Computed values

HSE12s gives Mg₃BN₃ [P4/mmm] (-1% (001) biaxial strain) a calculated bandgap energy of 1.5 eV.
rev-vdW-DF2 predicts that Hf₂SnS₂Se₄ [P3m1] (under 2 GPa pressure) has a calculated bandgap energy of 0.2 eV.
HSEsol gives CaMnO2 [Pmmn] (at 2 GPa) a calculated bandgap energy of 2.8 eV.
PBEsol+DMFT predicts that Co₄Pt₅In [P4/mmm] has a calculated bandgap energy of 0.0 eV.
HISS predicts that Sc₅Cu₄Al [P4/mmm] (+4.5% [100] uniaxial strain, lateral dimensions fixed) has a calculated bandgap energy of 0.0 eV.
PBEsol predicts that Ga₄NAs₂P [R3m] (under 7.5 GPa pressure) has a calculated bandgap energy of 0.0 eV.
In the lab, CsCdCl3 (P63/mmc) shows an optical gap of 4.75 eV (optical absorption). HSE06+D3(BJ) gives cubic perovskite CsCdCl₃ a calculated bandgap energy of 3.1 eV.
HSE06 predicts that BeZn₃Te₄ [P4̄m2] has a calculated bandgap energy of 2.6 eV.
HSE06 predicts that Zr4C3 [R-3m] has a calculated bandgap energy of 0.0 eV.
SCAN gives ordered Cu₂GeSe₁.₅S₁.₅ [Pmm2] (ordering with Pmm2 symmetry, 56% of pairs unlike) a calculated bandgap energy of 0.0 eV.
HSE06 gives CaRhF₆ [R3̄] a calculated bandgap energy of 2.2 eV.
HSE06 predicts that Co2ZnSn4 [R-3m] has a calculated bandgap energy of 0.0 eV.
HSEsol+SOC predicts that Hf2Mn [I4/mmm] (on the lattice of Ta2Mn) has a calculated bandgap energy of 0.0 eV.
r2SCAN predicts that Co₃Zn₂Sn [P3̄m1] has a calculated bandgap energy of 0.0 eV.
AM05 gives Zr₃In₂S₆ [C2/m] (-2.25% (010) biaxial strain) a calculated bandgap energy of 0.0 eV.
r2SCAN predicts that BeCd2Te3 [Cmc21] has a calculated bandgap energy of 1.9 eV.